| Crystal | Symmetry | Case | Method | Remark | Result | experiment |
|---|---|---|---|---|---|---|
| cadmium carbonate | R3̄c | keeping the MgCO₃ lattice | GGA-PBE | - | calculated smallest direct gap 4.439 eV | - |
| Pb₂BiNbO₆ | Pmm2 | keeping the Ba₂BiNbO₆ lattice | GGA-PBEsol | - | calculated smallest direct gap 1.611 eV | - |
| double perovskite barium calcium tungstate | Fm3̄m | (001) in-plane biaxial strain of -0.8% | PET-MAD-S 1.6 (machine-learned potential) | - | volume 15 Å³/atom | unstrained Ba2CaWO6 (I4/m): volume 14.81 Å³/atom (diffraction) |
| NiRh2Al5 | Pmm2 | - | PET-OMat-S (machine-learned potential) | - | bulk modulus 132 GPa | - |
| ordered Mg₀.₅Zn₀.₅O | P3m1 | -1% uniaxial strain parallel to [11̄00] | RPBE | - | volume 13 Å³/atom | - |
| ordered GeS₀.₅Se₀.₅ | - | 2D form | GGA-PBEsol | doubtful: it relaxed to a cell whose proportions differ from the given one's by over 8% | calculated band gap 1.0 eV | - |
| HfO2 | P42/nmc | -2% biaxial strain in the (001) plane | HSE06@PBE | - | calculated smallest direct gap 6.565 eV | unstrained HfO2 (monoclinic, P21/c): smallest direct gap 5.61 eV (powder, 300 K, diffuse reflectance) |
| Sb₂Sn₂O₇ | Fd3̄m | - | GGA-PBEsol | - | hole mass (harmonic mean over directions) 2.502 m_e | - |
| Pb₃HfNb₂O₉ | Cmmm | - | PET-MAD-S 1.6 (machine-learned potential) | - | volume 14 Å³/atom | - |
| Al₁₂Sb₃PAs₈ | Cm | - | GFN1-xTB (tight binding) | - | volume 22 Å³/atom | - |
| Lu₃Pt₂PdBi₃ | Imm2 | - | GGA-PBE | - | volume 25 Å³/atom | - |
| Fe₃Co₂Ni | P3̄m1 | (0001) plane strained biaxially by +2.25%, remaining dimensions unchanged | GGA-PBEsol | - | magnetic moment 2.1 μB/atom | - |